Simulation summary

When trigonal thallium indium phosphide (TlIn₂P₃) (space group P3m1) is calculated with SevenNet-l3i5 (machine-learned potential) (remark: without LO-TO splitting), the highest Γ-point phonon frequency is 327 cm⁻¹. When monoclinic niobium tungsten selenide (NbWSe₄) (space group C2/m) ((100) in-plane biaxial strain of +2%, no out-of-plane cell relaxation) is calculated with r2SCAN meta-GGA (remark: doubtful), the electronic DOS in a window of about ±0.4 eV centered on the Fermi energy is 0.430 states/eV per atom. When Pt8GeSi7 (space group Pm) (+4.5% shear strain between [100] and [001]) is calculated with DFT (PBEsol), the theoretical band gap is 0.00 eV. When cubic Y2O3 (space group Ia-3) (-1% biaxial strain in the (001) plane) is calculated with PET-OMat-S+D3(BJ) (machine-learned potential), the V/N is 14.7 A^3/atom. Experiment gives unstrained Y2O3 (Ia-3) a volume of 14.87 Å³/atom (diffraction). We ran SevenNet-0 (machine-learned potential) on trigonal lanthanum titanium aluminum oxide (LaTiAl₂O₆) (space group P-3m1) and found that its formation energy from the elements is -2.93 eV atom⁻¹. We ran DFT (PBEsol) on Ga3Al3P2As4 (space group P3m1) (+2.25% shear strain between [1-100] and [0001]) and found that its ⟨dNN⟩ is 2.404 angstrom, its min. Ga–1NN distance is 2.369 angstrom and its maximum first-shell bond length around gallium is 2.454 angstrom. We ran PBE0@PBE on cubic C₄Ge₃Si (space group P-43m) ([001] axis strained uniaxially by -1%) and found that its theoretical minimum vertical band gap is 2.999 eV. When monoclinic indium aluminum nitride (In₅Al₂N₇) (space group C2) ((001) in-plane biaxial strain of +1.6%, no out-of-plane cell relaxation) is calculated with DFT (PBEsol), the theoretical band gap is 0.40 eV.